Calculated properties

Formula & Space group & System & observed & Functional & Remark & Result \\
\hline
InGaAlAs$_3$ & No. 25 & - & - & DFT-PBEsol & - & formation enthalpy -0.30 eV atom⁻¹ \\
ordered Cd$_{0.25}$Mg$_{0.75}$O & No. 115 & - & - & MACE-MPA-0 (machine-learned potential) & - & bulk elastic modulus 101 GPa \\
W3MoS8 & - & sheet, -1% uniaxial strain in its plane, at right angles to a shortest lattice vector & - & DFT-PBEsol & - & E$_{vac}$ − E$_{CBM}$ 3.92 eV \\
ordered AlP$_{0.5}$As$_{0.5}$ & No. 160 & -1% strain applied along the [1-100] axis & - & DFT-PBEsol & without LO-TO splitting & highest optical phonon frequency at Γ 418 cm^-1 \\
cubic lanthanum aluminium oxide & No. 221 & -3% strain applied along the [110] axis & - & PBE+D3 & doubtful & directional harmonic mean hole mass ⟨1/m$_h$*⟩⁻¹ 0.907 m₀ \\
Ba2F3Cl & R3m & - & - & SevenNet-0 (machine-learned potential) & - & elastic tensor component C$_{44}$ 10.20 GPa; Poisson's ratio (Voigt–Reuss–Hill average) 0.312; polycrystalline longitudinal elastic wave velocity v$_l$ 3.644 km s⁻¹; polycrystalline shear wave velocity 1.907 km s⁻¹; elastic Debye temperature θ$_D$ 217.1 K \\
HfMnGe & No. 189 & +0.75% strain applied along the [0001] axis & - & PET-OMat-S (machine-learned potential) & - & average volume per atom 16.0 Å³ per atom \\
MgPd & Pm-3m & on the lattice of MgAu & - & DFT-PBEsol & - & mean distance to the closest neighbouring atom 2.820 Å; mean distance between the palladium site and the 8 closest atoms 2.820 Å \\
α-germanium(II) sulfide & - & - & hole mass = 2.44 m_e (orthorhombic layered, along c, 77 K, ARPES) & rev-vdW-DF2 & - & directional harmonic mean hole mass ⟨1/m$_h$*⟩⁻¹ 0.523 m₀ \\
iron monoselenide & - & freestanding sheet, +1% in-plane biaxial strain & - & MACE-MPA-0 (machine-learned potential) & without LO-TO splitting & highest optical phonon frequency at Γ 274 cm^-1 \\
CdSnO3 & Cm & - & - & DFT-PBE & - & average volume per atom 14.9 Å³ per atom \\
Mn3NiN & Pm-3m & +1.5% uniaxial strain along [001], other dimensions held & - & DFT-PBEsol & - & mean distance to the closest neighbouring atom 2.025 Å; shortest bond length from Mn to its first coordination sphere 1.865 Å; distance from Mn to its farthest first-shell neighbor 1.893 Å \\
SiSn & R3m & - & - & rSCAN & doubtful & m$_e$* 0.14 m₀ \\
ordered Si$_{0.5}$Ge$_{0.5}$ & No. 156 & - & - & DFT-PBEsol & - & lattice parameter a 3.923 Å; unit-cell parameter c 12.86 Å; theoretical density 3.905 g/cm³; mean distance to the closest neighbouring atom 2.385 Å; shortest bond length from Ge to its first coordination sphere 2.402 Å; distance from Ge to its farthest first-shell neighbor 2.469 Å \\
Ti$_2$SnO & No. 65 & - & - & DFT-PBEsol & - & lattice parameter a 5.483 Å; unit-cell parameter b 7.632 Å; unit-cell parameter c 2.930 Å; theoretical density 6.241 g/cm³; mean distance to the closest neighbouring atom 2.193 Å \\
PbO & - & sheet, +1.5% biaxial strain in its plane & - & DFT-PBEsol & - & E$_{vac}$ − E$_{CBM}$ 2.17 eV \\